Compound; Space group; System; Theory; Remark; Result; experiment
InSb3Te6; R3m; Cl(Te) defect (site 2 of 6), 1 in 24; PBE+D3(BJ); doubtful; density of states N(E) averaged over approximately EF ± 0.4 eV 0.237 states/eV per atom; -
Pt2CuAl; P4/mmm; Ag(Cu) defect, 25% Ag; WC; -; density of states N(E) averaged over approximately EF ± 0.4 eV 0.218 states/eV per atom; -
TiNiSi4; R-3m; -; LAK; -; density of states N(E) averaged over approximately EF ± 0.4 eV 0.307 states/eV per atom; -
NbSSe; Pm; Bi substituting for Nb (next to 2 S and 4 Se), 12.5% Bi; vdW-DF-cx; -; density of states N(E) averaged over approximately EF ± 0.4 eV 0.510 states/eV per atom; -
NdRh2Si2; I4/mmm; -; GGA-PBEsol; -; density of states N(E) averaged over approximately EF ± 0.4 eV 0.461 states/eV per atom; -
Rh2CdSn; Fm-3m; neutral Sn vacancy, 32-atom cell; WC; doubtful; density of states N(E) averaged over approximately EF ± 0.4 eV 0.356 states/eV per atom; -
rock-salt ScN; Fm-3m; In substituting for Sc, 1 in 16; GGA-PBE; -; density of states N(E) averaged over approximately EF ± 0.4 eV 0.024 states/eV per atom; -
NbWSe2Te2; P3m1; Se(Te)⁰ defect (next to 3 W), 24-atom cell; GGA-PBE; -; density of states N(E) averaged over approximately EF ± 0.4 eV 0.448 states/eV per atom; -
MoAl5; P6322; -; r²SCAN; -; density of states N(E) averaged over approximately EF ± 0.4 eV 0.187 states/eV per atom; -
TiNiSi2; Pmmm; Ta(Ti) defect, under +1.5% of biaxial strain in the (010) plane ({110} on the underlying tetragonal axes), 25% Ta; GGA-PBE; -; density of states N(E) averaged over approximately EF ± 0.4 eV 0.502 states/eV per atom; -
AlIn3Ga2Te4S4; Pm; -; r²SCAN; doubtful; density of states N(E) averaged over approximately EF ± 0.4 eV 0.119 states/eV per atom; -
MoReS2Te2; Imm2; Bi(Te) defect (next to 2 Mo and 1 Re), 25% Bi; r²SCAN; doubtful: the average over energy may be far from the value at the Fermi level itself, and can even change the other way; density of states N(E) averaged over approximately EF ± 0.4 eV 0.304 states/eV per atom; -
Zr4GeSb7; Pm; V(Sb)⁰ defect (site 2 of 7), 24-atom cell; GGA-PBEsol; -; density of states N(E) averaged over approximately EF ± 0.4 eV 0.391 states/eV per atom; -
hexagonal FeGe; P6/mmm; -; GGA-PBE; -; "density of states N(E) averaged over approximately EF ± 0.4 eV 0.823 states/eV per atom; spin polarisation of the electronic states near the Fermi level -47.01 %; maximum spin magnetic moment on a single atom 1.405 Bohr magnetons"; ordered moment 1.7 μB (for Fe, roughly)
Ta5NbN6; Pm; neutral Nb-on-Ta antisite (site 4 of 5), 24-atom cell; r²SCAN; -; density of states N(E) averaged over approximately EF ± 0.4 eV 0.104 states/eV per atom; -
NbMoRu2; P4/mmm; Zr substituting for Nb, 1 in 8; GGA-PBEsol; -; density of states N(E) averaged over approximately EF ± 0.4 eV 1.054 states/eV per atom; -
MgZrInC; P-6m2; Mg(In)⁰ defect (next to 6 In and 6 Zr), 32-atom cell; GGA-PBEsol; -; density of states N(E) averaged over approximately EF ± 0.4 eV 0.351 states/eV per atom; -
FeNbS4; P-6m2; neutral H interstitial, 24-atom cell; r²SCAN+rVV10; -; "density of states N(E) averaged over approximately EF ± 0.4 eV 0.442 states/eV per atom; spin polarisation of the electronic states near the Fermi level -15.23 %; total spin magnetic moment of the cell 11.29 Bohr magnetons; maximum spin magnetic moment on a single atom 2.973 Bohr magnetons"; -
eta2-AlCu; -; -; r²SCAN+D4; -; density of states N(E) averaged over approximately EF ± 0.4 eV 0.182 states/eV per atom; -
CaPtSi3; I4mm; Sr(Ca) defect, 1 in 5; r²SCAN; -; density of states N(E) averaged over approximately EF ± 0.4 eV 0.270 states/eV per atom; -
Sr2Ni2SiGe; Pmm2; As(Ge) defect, 1 in 4; BLYP; -; density of states N(E) averaged over approximately EF ± 0.4 eV 0.777 states/eV per atom; -
TiTaCo6; P4/mmm; -; GGA-PBEsol; -; density of states N(E) averaged over approximately EF ± 0.4 eV 1.199 states/eV per atom; -
AgAl3; C2/m; Au substituting for Ag, 1 in 9; r²SCAN; doubtful; density of states N(E) averaged over approximately EF ± 0.4 eV 0.298 states/eV per atom; -
V2AlO4; I41/amd; Mo(V) defect, 1 in 8; GGA-PBE; -; "density of states N(E) averaged over approximately EF ± 0.4 eV 0.345 states/eV per atom; spin polarisation of the electronic states near the Fermi level 2.62 %; total spin magnetic moment of the cell 0.661 Bohr magnetons; maximum spin magnetic moment on a single atom 1.749 Bohr magnetons"; -
HfZr2N3; P-3m1; Nb substituting for Zr (site 2 of 3), 25% Nb; r²SCAN; -; density of states N(E) averaged over approximately EF ± 0.4 eV 0.318 states/eV per atom; -
rock-salt VC; Fm-3m; neutral H interstitial, 32-atom cell; GGA-PBEsol; -; density of states N(E) averaged over approximately EF ± 0.4 eV 0.495 states/eV per atom; -
Si2GeSn; P3m1; Pb(Sn) defect, 1 in 9; rSCAN; -; density of states N(E) averaged over approximately EF ± 0.4 eV 0.061 states/eV per atom; -
BaSrNb2O6; P4/mmm; -; r²SCAN; -; density of states N(E) averaged over approximately EF ± 0.4 eV 0.255 states/eV per atom; -
Ti2HfCN2; P3m1; C(i)⁰ defect, 24-atom cell; LDA; -; density of states N(E) averaged over approximately EF ± 0.4 eV 0.341 states/eV per atom; -
Ag2CuAl2; Immm; -; GGA-PBE; -; density of states N(E) averaged over approximately EF ± 0.4 eV 0.313 states/eV per atom; -
Ti2CS MAX phase; -; -; GGA-PBEsol; -; density of states N(E) averaged over approximately EF ± 0.4 eV 0.291 states/eV per atom; -
Pt8GeSi7; Pm; -; SCAN; -; density of states N(E) averaged over approximately EF ± 0.4 eV 0.236 states/eV per atom; -